First-principles data

We ran HSE06 on ordered CdSe₀.₅S₀.₅ [#160] and found that its calculated E_gap is 1.62 eV.
We ran r2SCAN0 on double perovskite barium indium tantalate and found that its calculated E_gap is 7.10 eV.
When perovskite calcium stannate is calculated with r2SCAN, the calculated E_gap is 3.25 eV. Measurements on it find an optical gap of 4.44 eV (perovskite).
We ran HSE06+D3 on chalcopyrite BeSiAs₂ and found that its calculated E_gap is 1.56 eV.
When SnCaGeO₅ [#15] is calculated with an optimally tuned hybrid with spin-orbit coupling, the calculated E_gap is 5.56 eV.
When lanthanum zirconate [#12] is calculated with DD-r2SCANH with spin-orbit coupling, the calculated E_gap is 6.79 eV.
When NaNdFeWO6 [P21] is calculated with HSE06 (remark: 4f levels left out), the calculated E_gap is 1.77 eV.
When GaBi₃O₆ [#36] is calculated with r2SCANh, the calculated E_gap is 3.73 eV.
We ran r2SCAN+U on Ca2CrNbO6 [P21/c] and found that its calculated E_gap is 2.46 eV.
We ran evGW0 on layered perovskite strontium orthotitanate and found that its calculated E_gap is 4.48 eV. Measurements on it find a band gap of 3.52 eV (powder, 295 K, diffuse reflectance).
We ran HSE06 on GaSrH₅ [#62] and found that its calculated E_gap is 4.60 eV.
When Zn₄OS₃ [#215] is calculated with HSE06, the calculated E_gap is 2.29 eV.
When HgMg₂S₃ [#43] is calculated with HSE06, the calculated E_gap is 2.78 eV.
We ran HSE06 on Cu₃AsSe₂S₂ [#31] and found that its calculated E_gap is 0.60 eV.
When MgAg₂GeO₄ [#82] is calculated with HSE06, the calculated E_gap is 1.97 eV.
When strontium magnesium fluoride [#36] is calculated with HSE06, the calculated E_gap is 9.23 eV.